Within HSE06@PBE, a freestanding sheet of indium monobromide (InBr) is found to have a calculated band gap of 3.08 eV. Within DFT-PBE, gold chromium cobalt oxide (AuCr$_{2}$CoO$_{4}$) (C2/m, monoclinic) is found to have a mean distance from the Co site to its 2 nearest neighbours of 1.931 Å. yttrium scandium aluminum nitride (YSc$_{2}$AlN$_{4}$) (I4/mmm, tetragonal) (+2% uniaxial strain along [100]) was studied in PET-OMat-S (machine-learned potential), where its volume equals 11.9 Å³ per atom. Within PET-OMat-S (machine-learned potential), Zn$_{2}$CdSSe$_{2}$ (Cm, monoclinic) (+0.5% uniaxial strain along [100]) is found to have a volume of 24.4 Å³ per atom. spinel lithium zinc niobate (-1% biaxial strain in the (100) plane) was studied in DFT-PBEsol, where its lattice constant c equals 8.264 Å, its density equals 5.020 g/cm³, its mean distance to the nearest neighbour equals 1.925 Å, its shortest distance from Zn to its first shell of neighbours equals 1.945 Å, its longest distance from Zn to its first shell of neighbours equals 1.965 Å and its strain normal to the (100) plane equals 0.822 %. Experiment gives unstrained LiZnNbO4 (P4122) a = 6.082, c = 8.382 Å (293 K, diffraction). Within DFT-PBE, HgTaO3 (Pm-3m) is found to have a volume of 13.2 Å³ per atom. Within DFT-r2SCAN, α-dilithium oxide (at 16 GPa) is found to have a lattice constant a of 4.379 Å, a density of 2.363 g/cm³, a mean distance to the nearest neighbour of 1.896 Å, a shortest distance from Li to its first shell of neighbours of 1.896 Å, a longest distance from Li to its first shell of neighbours of 1.896 Å and a change in volume of -12.16 %. Measurements on Li2O (Fm-3m) at ambient pressure find a density of 2013 kg/m³ (298 K). Measurements on Li2O (fluorite, Fm-3m) at ambient pressure find a = 4.61 Å. Within PBE+D3(BJ), HgSiO$_{3}$ (C2/m, monoclinic) (remark: doubtful) is found to have a hole mass (harmonic mean over directions) of 2.134 m_e. ordered LiTa$_{0.5}$Nb$_{0.5}$S$_{3}$ (P4/m, tetragonal) (at 6 GPa) was studied in RPBE+SOC, where its density of states within about 0.2 eV of the Fermi level equals 0.194 states/eV per atom. Within DFT-r2SCAN, ordered In$_{0.5}$Al$_{1.5}$O$_{3}$ (R3, rhombohedral) (remark: doubtful: it includes the strain energy of another functional's geometry) is found to have a formation energy of -2.85 eV per atom. PbGe2Si2 (R3m) (at 1 GPa) was studied in DFT-PBE, where its calculated band gap equals 0.00 eV. ordered InP$_{0.5}$Sb$_{0.5}$ (P-4m2, tetragonal) was studied in PET-MAD-S 1.6 (machine-learned potential), where its lowest optical phonon at the zone centre (negative if imaginary) equals 38.47 cm⁻¹.